First-principles data

| crystal | symmetry | theory | atomic volume [Å^3/atom] | observed |
|---|---|---|---|---|
| alpha-TiNI | Pmmn | r2SCAN+rVV10 | 20.8 | volume = 20.68 Å³/atom (diffraction) |
| monoclinic Li2VO2N | No. 15 | r2SCAN+rVV10 | 11.2 | - |
| PdGeS | Pbca | DFT-r2SCAN | 17.5 | - |
| Nb2CN | R-3m | r2SCAN+rVV10 | 11.0 | - |
| orthorhombic Lu2Se2ClF | No. 63 | r2SCAN+D4 | 24.0 | - |
| monoclinic LiMnBr4 | No. 14 | r2SCAN+U | 25.8 | - |
| rhombohedral LiZr3C2O2 | No. 166 | DFT-r2SCAN | 12.0 | - |
| trigonal Mn2CrO6 | No. 162 | DFT-r2SCAN | 9.1 | - |